{"formula": "Lu3AuO6", "sg": "P-1, No. 2", "xc": "DFT-PBEsol", "cell volume per atom [A^3/atom]": 13}
{"formula": "La4Sc", "sg": "R-3m, No. 166", "case": "at 2 GPa", "xc": "OFR2", "cell volume per atom [A^3/atom]": 31}
{"formula": "ordered AgSi0.5Sn0.5", "sg": "P4/mmm, No. 123", "xc": "DFT (LDA)", "cell volume per atom [A^3/atom]": 18}
{"formula": "Hf2TiPt9", "sg": "P-3m1, No. 164", "case": "-1.5% biaxial strain parallel to (0001)", "xc": "DFT-PBEsol", "cell volume per atom [A^3/atom]": 15}
{"formula": "Nb6IrAl", "sg": "Pm-3", "xc": "DFT-HSE06", "cell volume per atom [A^3/atom]": 17}
{"formula": "HfPd2Ag", "sg": "P4/mmm", "xc": "DFT-PBEsol", "cell volume per atom [A^3/atom]": 16}
{"formula": "Ru3Al5", "sg": "P2/m", "xc": "HSE12s+SOC", "cell volume per atom [A^3/atom]": 15}
{"formula": "Sc6YBiO12", "sg": "R-3", "xc": "MACE-MPA-0 (machine-learned potential)", "cell volume per atom [A^3/atom]": 13}
{"formula": "ZrNiCuAl", "sg": "F-43m", "case": "-0.75% biaxial strain in the (001) plane", "xc": "rev-vdW-DF2", "cell volume per atom [A^3/atom]": 14}
{"formula": "InAl5As3P3", "sg": "P3m1, No. 156", "case": "-1% biaxial strain parallel to (0001)", "xc": "DFT-HSE06", "cell volume per atom [A^3/atom]": 22}
{"formula": "PtNO2F6", "sg": "Cmmm, No. 65", "xc": "DFT (LDA)", "remark": "doubtful: the run may have ended in a false, metastable or unconverged electronic or spin state", "cell volume per atom [A^3/atom]": 11}
{"formula": "chalcopyrite Ga0.5Al0.5P", "xc": "MACE-MPA-0 (machine-learned potential)", "cell volume per atom [A^3/atom]": 21}
{"formula": "CaB2GeO6", "sg": "R-3", "xc": "DFT-r2SCAN", "cell volume per atom [A^3/atom]": 10}
{"formula": "RbSrRhF6", "sg": "P312, No. 149", "xc": "HISS", "cell volume per atom [A^3/atom]": 17}
{"formula": "alpha-V2O5", "sg": "Pmmn, No. 59", "expt.": "volume 12.80 Å³/atom (292 K, diffraction)", "xc": "DFT-PBEsol", "cell volume per atom [A^3/atom]": 13}
{"formula": "Al2SiSe", "sg": "I-42d, No. 122", "xc": "r²SCAN+D3(BJ)", "cell volume per atom [A^3/atom]": 23}